Crystal, Symmetry, Case, expt., Functional, Remark, Result
Ni6CoMn, #123, -, -, GGA-PBE, -, density of states within about 0.2 eV of the Fermi level 1.137 states/eV per atom; spin polarisation near the Fermi level -61.31 %; largest spin moment on one atom 3.169 μB
barium hafnium sulfide, #156, -, -, DFT-LDA, -, energy of formation -1.74 eV/atom
Zr2PbBaO6, #38, -, -, MACE-MPA-0 (machine-learned potential), without LO-TO splitting, top optical phonon 701 cm-1
B2 CoTi, -, -, -, GGA-PBEsol, doubtful, spin polarisation near the Fermi level 21.91 %
LiC, #71, under uniaxial strain of +3% in the [001] direction, -, PBEsol0, -, computed smallest direct gap 5.249 eV
Al2Ga4P5As, #25, under uniaxial strain of -1.5% in the [010] direction, -, PET-OMAD-S (machine-learned potential), -, volume 20.5 Å³/atom
ordered Hf0.5Ti0.5O2, #125, -, -, HSE06 hybrid DFT, -, computed smallest direct gap 4.671 eV
Mo2Ba3O7, #139, -, -, r2SCAN meta-GGA, doubtful: it includes the strain energy of another functional's geometry, energy of formation -2.65 eV/atom
cadmium oxide, #194, -, "CdO (Fm-3m): bulk modulus = 147 GPa (powder, high-pressure X-ray diffraction)", GGA-PBEsol, -, bulk modulus 139 GPa
TaWCN, R3m, +1.5% uniaxial strain along [0001], -, PET-MAD-S 1.6 (machine-learned potential), -, volume 10.8 Å³/atom
AlAsS2Se2, #81, under uniaxial strain of +1% in the [110] direction, -, HSE06@PBE, -, computed smallest direct gap 1.960 eV
AlNb6Sb, #200, -, -, GGA-PBEsol, -, density of states within about 0.2 eV of the Fermi level 1.346 states/eV per atom
selenium dioxide, #26, "ε_biax = +2% in the (001) plane, all other strains zero", -, HSE06@PBE, "doubtful: the step to a band edge, which was taken from another method's bands, may not hold here", computed smallest direct gap 5.054 eV
GdCl3, P63/m, +2% uniaxial strain along [0001], -, r2SCAN meta-GGA, -, largest spin moment on one atom 6.767 μB
Zn3Cd4MgO8, #6, under uniaxial strain of -1.2% in the [001] direction, -, DFT-LDA, -, mean electron mass 0.10 m_e
α-lithium gallate, -, -, LiGaO2 (Pna21): band gap = 5.2 eV, HSE06@PBE, -, computed smallest direct gap 5.902 eV